DFT results

PET-OMat-S (machine-learned potential) predicts that Na2CdSn (P63/mmc) has an atomic volume of 29 Å³/atom. When it is measured, the volume is 27.25 Å³/atom (diffraction).

DFT-PBEsol gives K2TiMoO6 (#123) an atomic volume of 12 Å³/atom.

PET-OMat-S+D3(BJ) (machine-learned potential) gives molybdenum sulfoselenide (#12) an atomic volume of 19 Å³/atom.

PET-OMat-S (machine-learned potential) predicts that strontium hafnium oxide (#62) (+2.4% biaxial strain parallel to (001)) has an atomic volume of 14 Å³/atom.